Simulation summary

33R-silicon carbide
functional: GFN1-xTB (tight binding)
electron band mass: 0.58 m₀
experimental value: SiC (α, wurtzite, P63mc): electron mass 0.6 m_e

W2MoO9 (space group P-3m1), +3% uniaxial strain along [0001], other dimensions held
functional: HSE06@PBE
calculated E_gap: 1.89 eV

ordered GeS₀.₅Te₀.₅ (space group Cm, #8), ε_[010] = -1.5%, uniaxial
functional: DFT (PBEsol)
first-shell Ge bond distance (max.): 3.103 Å
average Poisson strain: 0.498 %

germanium disulfide (space group P4₂/nmc, #137)
functional: DFT (LDA)
remark: doubtful: it includes the strain energy of another functional's geometry
energy difference ΔE with respect to the I4̄2d phase: 22.11 meV/atom

ordered Cs₀.₅K₀.₅CaAs (space group Pmmm, #47)
functional: PET-MAD-S 1.6 (machine-learned potential)
remark: without LO-TO splitting
highest-frequency Γ mode without LO–TO splitting: 208 cm⁻¹

TiVO₄ (space group Imm2, #44)
functional: DFT (PBE)
ρ: 3.964 g/cm³
⟨d_NN⟩: 1.915 Å
a-axis length: 3.709 Å
b: 3.827 Å
lattice parameter c: 9.607 Å
minimum V–neighbor distance d_min: 1.895 Å

ordered Ge₀.₂₅Si₀.₇₅ (space group Imm2, #44), +1.5% isotropic strain within the (010) plane
functional: DFT (PBE)
remark: without LO-TO splitting
highest-frequency Γ mode without LO–TO splitting: 481 cm⁻¹
experimental value: Ge0.25Si0.75 (diamond-type random alloy, Fd-3m): highest zone-centre phonon 502 cm⁻¹ (film, 300 K, Raman scattering)

TiNb₂N₃ (space group I4/mmm, #139)
functional: LAK
DOS near E_F (about ±0.2 eV): 0.469 states/eV per atom

HfTi3O8 (space group Cm), +2% biaxial strain in the (100) plane
functional: DFT (PBE)
calculated E_gap: 1.83 eV

HfWO₅ (space group Pmn2₁, #31)
functional: RPBE
E_form: -2.52 eV per atom

ordered W₀.₅Mo₀.₅S₂ (space group P6̄m2, #187), at 1 gigapascals
functional: PBE+D3(BJ)
lowest zone-center optical phonon frequency (negative if imaginary): 36.20 cm⁻¹
average ε_∞: 12.45

Fe2S3 (space group R-3c), -3% uniaxial strain along [0001]
functional: DFT (r2SCAN)
strain energy per atom: 6.448 meV/atom
uniaxial stress (+ tensile, − compressive): -5.288 GPa

ordered In₀.₈Al₀.₂As (space group R3m, #160)
functional: WC
remark: doubtful: it includes the strain energy of another functional's geometry
E_form: -0.23 eV per atom

Ca₂LaTaN₄ (space group I4̄m2, #119)
functional: DFT (PBE)
remark: doubtful: it includes the strain energy of another functional's geometry
E_form: -1.36 eV per atom

GaAlAsSb (space group P3m1), -0.5% biaxial strain in the (0001) plane
functional: PET-MAD-S 1.6 (machine-learned potential)
remark: without LO-TO splitting
highest-frequency Γ mode without LO–TO splitting: 358 cm⁻¹

CoAl₅ (space group R3̄c, #167)
functional: DFT (PBEsol)
atomic volume: 14.3 Å³ per atom

GeSi₂O₆ (space group C2/c, #15), cell parameters taken from SnSi₂O₆
functional: B3LYP
calculated minimum direct band gap: 5.084 eV

In₂Ga₃AlN₆ (space group Cm, #8), -1.5% isotropic strain within the (100) plane
functional: DFT (PBEsol)
atomic volume: 12.3 Å³ per atom

Ti₅C₂N₃ (space group R3̄m, #166)
functional: DFT (r2SCAN)
E_form: -1.64 eV per atom

InAlO₃ (space group R3m, #160)
functional: vdW-DF2
lowest zone-center optical phonon frequency (negative if imaginary): 170.9 cm⁻¹

Sr2TiNbO6 (space group P4/mmm)
functional: SCAN
atomic volume: 12.6 Å³ per atom

KAgIn2Te4 (space group I-4)
functional: DFT (LDA)
remark: doubtful: it includes the strain energy of another functional's geometry
E_form: -0.30 eV per atom

CoNi₂AgAl₄ (space group Pmmm, #47)
functional: SevenNet-l3i5 (machine-learned potential)
remark: doubtful: it relaxed to a cell whose proportions differ from the given one's by over 8%
E_form: -0.51 eV per atom

Co₂Al₁₃Cd (space group Amm2, #38)
functional: DFT (PBEsol)
DOS near E_F (about ±0.4 eV): 0.422 states/eV per atom

vanadium pentoxide (space group Pbam, #55), cell parameters taken from Ta₂O₅
functional: DFT (PBE)
remark: doubtful: a control may not isolate what it is meant to, or may not be quite as described
⟨d_NN⟩: 1.729 Å
V-site bond length averaged over the 5 nearest neighbours: 1.883 Å

ordered InAs₀.₇₅P₀.₂₅ (space group P4̄3m, #215), (001) biaxial strain, ε_∥ = +2.4%, ε_⊥ = 0
functional: DFT (PBE)
remark: without LO-TO splitting
highest-frequency Γ mode without LO–TO splitting: 260 cm⁻¹

ordered LiTa₀.₅Nb₀.₅Se₃ (space group R3, #146)
functional: DFT (PBE)
hole eff. mass (directional harmonic avg.): 0.461 m₀

ScYN₂ (space group P3m1, #156)
functional: SevenNet-0 (machine-learned potential)
stiffness matrix element C44: 85.26 GPa

TiSe2, sheet, on the lattice of TiS2
functional: hybrid DFT (HSE06)
remark: doubtful: this k-mesh is coarse for a metal
E_vac − E_F: 5.18 eV

Ga₃SbAs₂ (space group I4̄m2, #119)
functional: CHGNet 0.3.0 (machine-learned potential)
lowest zone-center optical phonon frequency (negative if imaginary): 44.05 cm⁻¹

ordered Sn₀.₅Ge₀.₅O₂ (space group Cmmm, #65), ε_[001] = -3%, uniaxial
functional: PET-MAD-S 1.6 (machine-learned potential)
atomic volume: 10.6 Å³ per atom

Pb2CaFeO4 (space group Pmmm)
functional: DFT (r2SCAN)
DOS near E_F (about ±0.2 eV): 0.153 states/eV per atom
spin polarization around the Fermi energy: 4.45 %
maximum local spin moment: 3.419 μ_B